DFT-r2SCAN run on tetragonal iron indium selenide [#121] finished: total magnetic moment per atom = 0.57 Bohr magnetons per atom
DFT-HSE06 run on monoclinic Ti₂Nb₂C₃ [#12], (001) surface, 15.8 Å slab finished: density of states within about 0.2 eV of the Fermi energy = 0.405 states/eV per atom
DFT-HSE06 run on trigonal Hf₆FeGe₂ [#157], V(Hf)[0] (14-fold site), 27-atom supercell, elemental reference states (remark: doubtful: it includes the strain energy of another functional's geometry) finished: defect formation enthalpy ΔHf = 2.42 eV
DFT (LDA) run on tetragonal Ba₅Zn₄Ga [#123] finished: density of states within about 0.2 eV of the Fermi energy = 0.638 states/eV per atom
r²SCAN+SOC run on monoclinic ordered Sc₀.₅Ga₀.₂₅Al₀.₂₅N [#12], (010) surface, 6.1 Å slab finished: electron affinity χ = 2.30 eV
MACE-MPA-0 (machine-learned potential) run on rhombohedral yttria [#167] finished: cell volume per atom = 14.9 Å³/atom [observed: Y2O3 (Ia-3): volume = 14.87 Å³/atom (diffraction)]
DFT-PBEsol run on Sr4Sb2O [I4mm], (100) surface, 9.9 Å film finished: E_surf = 0.72 J m⁻²
DFT-PBEsol run on monoclinic Hf₃Ni₂Si₄ [#12] finished: formation enthalpy = -0.85 eV per atom
HSE03 run on orthorhombic TiMoAl₂ [#44] finished: mean Fermi velocity ⟨vF⟩ = 3.352 10⁵ m/s
DFT-PBEsol run on monoclinic iridium diphosphide [#14], (010) surface, 14.5 Å slab finished: WF = 5.09 eV
DFT-PBEsol run on orthorhombic Ti₅VRh₆ [#71] finished: cell volume per atom = 14.2 Å³/atom
DFT-PBEsol run on tetragonal Cs₂AgAuCl₂Br₄ [#139] finished: computed smallest direct gap = 0.550 eV